{"compound": "CoAuSn2", "space_group": "P-3m1", "method": "r2SCAN+rVV10", "cell volume per atom [A^3/atom]": 19.0}
{"compound": "Na2ZnGeO4", "space_group": "Pc", "method": "r2SCAN", "cell volume per atom [A^3/atom]": 13.2, "experiment": "volume 13.26 Å³/atom (diffraction)"}
{"compound": "terbium trialuminide (TbAl3)", "space_group": "R-3m", "method": "r2SCAN", "cell volume per atom [A^3/atom]": 19.4}
{"compound": "RaNiSi", "space_group": "Pnma", "method": "r2SCAN", "cell volume per atom [A^3/atom]": 26.2}
{"compound": "IrGa3", "space_group": "P63/mmc", "method": "r2SCAN", "cell volume per atom [A^3/atom]": 15.9}
{"compound": "BaBeSi", "space_group": "P63/mmc", "method": "PBE", "cell volume per atom [A^3/atom]": 24.1}
{"compound": "BaAu", "space_group": "P63/mmc", "method": "PBE", "cell volume per atom [A^3/atom]": 37.9, "experiment": "BaAu (Pnma): volume 32.83 Å³/atom (diffraction)"}
{"compound": "RbAcTe2", "space_group": "R-3m", "method": "r2SCAN+rVV10", "cell volume per atom [A^3/atom]": 43.1}
{"compound": "Fe5S12", "space_group": "P-1", "system": "ISPIN = 1", "method": "r2SCAN+rVV10", "cell volume per atom [A^3/atom]": 14.2}
{"compound": "germanium monoselenide (GeSe)", "space_group": "R-3m", "method": "r2SCAN+D4", "cell volume per atom [A^3/atom]": 24.0, "experiment": "GeSe (Pnma): volume 22.57 Å³/atom (diffraction)"}
{"compound": "LiRhF4", "space_group": "P21/c", "method": "HSE06", "cell volume per atom [A^3/atom]": 11.2}
{"compound": "La2MgZrO6", "space_group": "P21/c", "method": "r2SCAN", "cell volume per atom [A^3/atom]": 13.3}
{"compound": "Cu2Al2SeS3", "space_group": "Cmm2", "method": "HSE06+D3", "cell volume per atom [A^3/atom]": 18.6}
{"compound": "HfZnPN", "space_group": "R-3m", "method": "r2SCAN", "cell volume per atom [A^3/atom]": 14.9}
{"compound": "BaCu", "space_group": "Cmcm", "method": "r2SCAN", "cell volume per atom [A^3/atom]": 35.4}
{"compound": "NbWSeS3", "space_group": "Pm", "method": "optB86b-vdW", "cell volume per atom [A^3/atom]": 19.2}
{"compound": "LaLu2Cu3Si3", "space_group": "P-6m2", "method": "r2SCAN", "cell volume per atom [A^3/atom]": 18.6}
{"compound": "Ca(PF6)Cl", "space_group": "P-1", "method": "r2SCAN", "cell volume per atom [A^3/atom]": 14.9}
{"compound": "La4Lu", "space_group": "I4/m", "method": "r2SCAN+rVV10", "cell volume per atom [A^3/atom]": 34.5}
{"compound": "U2SiSb", "space_group": "C2/m", "method": "r2SCAN", "cell volume per atom [A^3/atom]": 26.6}
{"compound": "LiCaH3", "space_group": "P4/mbm", "method": "r2SCAN", "cell volume per atom [A^3/atom]": 9.5}
{"compound": "LaCeSiI", "space_group": "P3m1", "method": "r2SCAN", "cell volume per atom [A^3/atom]": 33.1}
{"compound": "LaPt3", "space_group": "Pm-3m", "method": "r2SCAN", "cell volume per atom [A^3/atom]": 18.7, "experiment": "volume 16.91 Å³/atom (diffraction)"}
{"compound": "barium monosilicide (BaSi)", "space_group": "Cmcm", "method": "r2SCAN+rVV10", "cell volume per atom [A^3/atom]": 31.1, "experiment": "volume 30.97 Å³/atom (diffraction)"}
{"compound": "Ca2LaPtGe2", "space_group": "Pnma", "method": "r2SCAN", "cell volume per atom [A^3/atom]": 25.9}
{"compound": "Cs2Li3GaO4", "space_group": "Ibam", "method": "r2SCAN", "cell volume per atom [A^3/atom]": 14.9}
{"compound": "YGeCl5", "space_group": "P21/m", "method": "r2SCAN+D4", "cell volume per atom [A^3/atom]": 27.6}
{"compound": "Zr3Ni", "space_group": "Cmcm", "system": "no spin", "method": "r2SCAN", "cell volume per atom [A^3/atom]": 20.0}
{"compound": "BaPa2Ir3", "space_group": "Cmcm", "method": "r2SCAN", "cell volume per atom [A^3/atom]": 26.1}
{"compound": "Ba3AlSnF5", "space_group": "R-3m", "method": "r2SCAN", "cell volume per atom [A^3/atom]": 22.2}
{"compound": "Na2PdAs2", "space_group": "Cmcm", "method": "r2SCAN+rVV10", "cell volume per atom [A^3/atom]": 22.3}
{"compound": "Rb7GdO5", "space_group": "P1", "method": "r2SCAN", "cell volume per atom [A^3/atom]": 24.6}